SevenNet-l3i5 (machine-learned potential) run on Pb2CGe in R3m finished: atomic volume = 26.2 Å³/atom
GFN1-xTB (tight binding) run on hexagonal-diamond Ge in P63/mmc finished: atomic volume = 24.3 Å³/atom [observed: Ge (Fd-3m): volume 22.64 Å³/atom (298 K, diffraction)]